compound; symmetry; theory; average volume per atom [Å³ per atom]; observed
ThSc3; Pm-3m, no. 221; r²SCAN; 26.6; -
cadmium monoxide; F-43m, no. 216; AM05; 16.1; CdO (Fm-3m): volume = 12.95 Å³/atom (diffraction)
AlRhCo2; Pmmm, no. 47; PET-OMat-S (machine-learned potential); 12.4; -
SrLa; P-6m2, no. 187; SevenNet-0 (machine-learned potential); 44.6; -
hexagonal molybdenum monophosphide; -; PBEsol; 14.2; volume = 14.35 Å³/atom (diffraction)
ScTaAlGaSi2; C2, no. 5; PBE; 16.6; -
BaCuNiAs2; I-4m2, no. 119; SevenNet-l3i5 (machine-learned potential); 20.6; -
NbMo; P2/m, no. 10; MACE-MPA-0 (machine-learned potential); 16.9; -
YIn2GaN4; Cm, no. 8; r²SCAN; 15.1; -
AlBNAs; R3m, no. 160; PET-OMAD-S (machine-learned potential); 12.4; -
Rb2PdC2; P-3m1, no. 164; PBEsol; 25.7; volume = 26.30 Å³/atom (diffraction)
LiNbO3-type magnesium metasilicate; -; rigid-ion Morse (force field); 8.9; MgSiO3 (Pbca): volume = 10.39 Å³/atom (diffraction)